{"formula": "CoTeO4", "sg": "P21/c", "xc": "r2SCAN", "largest site-resolved magnetic moment [μ_B]": 2.57, "J_s [T]": 0.00, "energy change from FM to the most stable non-FM ordering [meV per magnetic atom]": -24}
{"formula": "Ti2Cr3Pt3", "sg": "Pmmm", "xc": "r2SCAN", "largest site-resolved magnetic moment [μ_B]": 3.16, "J_s [T]": 0.23, "absolute spin polarisation at the Fermi level [%]": 24, "energy change from FM to the most stable non-FM ordering [meV per magnetic atom]": -223}
{"formula": "FeCrO3", "sg": "R3c", "xc": "r2SCAN", "largest site-resolved magnetic moment [μ_B]": 3.73, "J_s [T]": 0.00, "energy change from FM to the most stable non-FM ordering [meV per magnetic atom]": -213}
{"formula": "quadruple perovskite YCu3Fe4O12", "sg": "Im-3", "xc": "r2SCAN", "largest site-resolved magnetic moment [μ_B]": 3.35, "J_s [T]": 0.84, "absolute spin polarisation at the Fermi level [%]": 83, "energy change from FM to the most stable non-FM ordering [meV per magnetic atom]": 17}
{"formula": "NdFe4Al8", "sg": "I4/mmm", "xc": "r2SCAN", "remark": "4f moments left out; the magnetic order is undecided", "largest site-resolved magnetic moment [μ_B]": 2.09, "J_s [T]": 0.44, "absolute spin polarisation at the Fermi level [%]": 40, "energy change from FM to the most stable non-FM ordering [meV per magnetic atom]": 0.0}
{"formula": "CaCo2O4", "sg": "I4_1/a", "xc": "r2SCAN+U", "largest site-resolved magnetic moment [μ_B]": 1.79, "J_s [T]": 0.00, "energy change from FM to the most stable non-FM ordering [meV per magnetic atom]": -31}
{"formula": "MnFe7", "sg": "Fm-3m", "xc": "r2SCAN", "largest site-resolved magnetic moment [μ_B]": 3.51, "J_s [T]": 2.74, "absolute spin polarisation at the Fermi level [%]": 62, "energy change from FM to the most stable non-FM ordering [meV per magnetic atom]": 11}
{"formula": "double perovskite Ba2MnMoO6", "sg": "Fm-3m", "xc": "r2SCAN+U", "largest site-resolved magnetic moment [μ_B]": 4.22, "J_s [T]": 0.00, "energy change from FM to the most stable non-FM ordering [meV per magnetic atom]": -12, "measured": "ordered moment 3.87 μB (for Mn, in a non-collinear model, at 1.5 K, by neutron diffraction, on a powder)"}
{"formula": "Lu2V2O7", "sg": "P-1", "xc": "r2SCAN+U", "largest site-resolved magnetic moment [μ_B]": 1.24, "J_s [T]": 0.15, "energy change from FM to the most stable non-FM ordering [meV per magnetic atom]": 1, "measured": "Lu2V2O7 (Fd-3m): ordered moment 0.97 μB (powder, for V, 5 K, SQUID saturation moment per V); Lu2V2O7 (pyrochlore, Fd-3m): saturation moment per atom 0.169 μB (4.2 K)"}
{"formula": "MnFeAl12", "sg": "Amm2", "xc": "r2SCAN", "largest site-resolved magnetic moment [μ_B]": 1.01, "J_s [T]": 0.00, "absolute spin polarisation at the Fermi level [%]": 0.00}
{"formula": "LiMn(CO3)2", "sg": "P-1", "xc": "HSE06", "largest site-resolved magnetic moment [μ_B]": 3.38, "J_s [T]": 0.00, "energy change from FM to the most stable non-FM ordering [meV per magnetic atom]": -6}
{"formula": "PrFe4B4", "sg": "P4_2/n", "xc": "r2SCAN", "remark": "4f moments left out", "largest site-resolved magnetic moment [μ_B]": 1.85, "J_s [T]": 0.00, "absolute spin polarisation at the Fermi level [%]": 0.00, "energy change from FM to the most stable non-FM ordering [meV per magnetic atom]": -119}
{"formula": "Y2V3O9", "sg": "P21", "xc": "r2SCAN+U", "largest site-resolved magnetic moment [μ_B]": 0.82, "J_s [T]": 0.22, "energy change from FM to the most stable non-FM ordering [meV per magnetic atom]": 2}
{"formula": "ScTiO3", "sg": "R-3", "xc": "r2SCAN+U", "largest site-resolved magnetic moment [μ_B]": 0.67, "J_s [T]": 0.00, "energy change from FM to the most stable non-FM ordering [meV per magnetic atom]": -1}
{"formula": "Ta2Fe3Ga", "sg": "P6_3/mmc", "xc": "r2SCAN", "largest site-resolved magnetic moment [μ_B]": 2.24, "J_s [T]": 0.00, "absolute spin polarisation at the Fermi level [%]": 0.00, "energy change from FM to the most stable non-FM ordering [meV per magnetic atom]": -21}
{"formula": "Cu2CoO4", "sg": "C2/m", "xc": "r2SCAN", "largest site-resolved magnetic moment [μ_B]": 0.77, "J_s [T]": 0.52, "absolute spin polarisation at the Fermi level [%]": 100, "energy change from FM to the most stable non-FM ordering [meV per magnetic atom]": 14}